{"formula": "CoFe2", "sg": "#63", "xc": "DFT (r2SCAN)", "net magnetic moment μ [Bohr magnetons per atom]": 2.42}
{"formula": "Pt4SnU", "sg": "#216", "xc": "hybrid DFT (HSE06)", "net magnetic moment μ [Bohr magnetons per atom]": 0.38}
{"formula": "Fe6C3N2", "sg": "R-3m", "case": "on the lattice of Al6C3N2", "xc": "DFT-PBEsol", "remark": "doubtful", "net magnetic moment μ [Bohr magnetons per atom]": 0.43}
{"formula": "Fe5Si", "sg": "#164", "case": "biaxial ε∥ = -1%, (0001) plane", "xc": "v2-sregTM", "net magnetic moment μ [Bohr magnetons per atom]": 1.59}
{"formula": "ZrMnPt2", "sg": "Pmmm", "case": "+1% biaxial strain in the (001) plane", "xc": "DFT-PBEsol", "remark": "not the ground state", "net magnetic moment μ [Bohr magnetons per atom]": 0.00}
{"formula": "CoNi3", "sg": "#139", "xc": "optB88-vdW", "net magnetic moment μ [Bohr magnetons per atom]": 0.88, "lab value": "CoNi3 (alloy, Fm-3m): saturation moment per atom 0.9625 μB (magnetic induction)"}
{"formula": "CoP2U", "sg": "#139", "xc": "HISS", "net magnetic moment μ [Bohr magnetons per atom]": 0.84}
{"formula": "Al3Cr4", "sg": "#139", "case": "+1.6% (001) biaxial strain, out-of-plane dimension fixed", "xc": "TASK", "remark": "doubtful", "net magnetic moment μ [Bohr magnetons per atom]": 0.08}
{"formula": "CrPdTe4", "sg": "#10", "xc": "PBEsol+SOC", "net magnetic moment μ [Bohr magnetons per atom]": 0.45}
{"formula": "Li2RuO3", "sg": "C2/c", "case": "C2 order with 56% unlike pairs", "xc": "DFT (r2SCAN)", "net magnetic moment μ [Bohr magnetons per atom]": 0.33}
{"formula": "BrCa2NiO3", "sg": "#129", "xc": "rVV10", "net magnetic moment μ [Bohr magnetons per atom]": 0.14}
{"formula": "HfSe6TiV", "sg": "#156", "xc": "PBEsol+SOC", "net magnetic moment μ [Bohr magnetons per atom]": 0.12}
{"formula": "Al4Co5", "sg": "#139", "case": "biaxial ε∥ = -3%, (001) plane", "xc": "DFT (r2SCAN)", "net magnetic moment μ [Bohr magnetons per atom]": 0.50}
{"formula": "BiCo3CuIn", "sg": "#156", "xc": "TM", "net magnetic moment μ [Bohr magnetons per atom]": 0.33}
{"formula": "AuSb2U", "sg": "#129", "xc": "SOGGA", "net magnetic moment μ [Bohr magnetons per atom]": 0.00, "lab value": "saturation moment per atom 0.2 μB (1.9 K, spontaneous magnetization)"}
{"formula": "scheelite AsErO4", "xc": "r2SCANh", "net magnetic moment μ [Bohr magnetons per atom]": 0.50}